Si7C (Pmm2), uniaxial strain ε = -2.4% along [010]
functional: HSE06
average volume per atom: 16.9 Å³/atom

CaLaPdAg (Amm2)
functional: PBEsol
average volume per atom: 25.0 Å³/atom

Zn2Si (Fm-3m)
functional: PET-MAD-S 1.6 (machine-learned potential)
average volume per atom: 16.9 Å³/atom

ordered Mo0.5W0.5Fe3Si2 (I4/mmm)
functional: HSE03
average volume per atom: 10.9 Å³/atom

Sn4Si3C (P3m1), ε_biax = +1.5% in the (0001) plane
functional: r2SCAN
average volume per atom: 25.0 Å³/atom

Ti6NbMoC4 (R3m)
functional: HSE03+SOC
average volume per atom: 12.9 Å³/atom

Cd2BaP2 (I4/mmm)
functional: HSE06
average volume per atom: 24.9 Å³/atom

CB4Cl6O (R3m)
functional: rev-vdW-DF2
average volume per atom: 21.0 Å³/atom
experiment: volume = 22.69 Å³/atom (292 K, diffraction)

PbCl4 (I-42m)
functional: sX-LDA
average volume per atom: 28.5 Å³/atom
experiment: PbCl4 (C2/c): volume = 30.40 Å³/atom (150 K, diffraction)

ordered CsCaSb0.5As0.5 (P4mm)
functional: r2SCAN
average volume per atom: 40.4 Å³/atom

2H delafossite copper(I) aluminate
functional: GAM
average volume per atom: 10.5 Å³/atom
experiment: volume = 9.99 Å³/atom (diffraction)

Ru3WO8 (Immm)
functional: SevenNet-l3i5 (machine-learned potential)
average volume per atom: 11.2 Å³/atom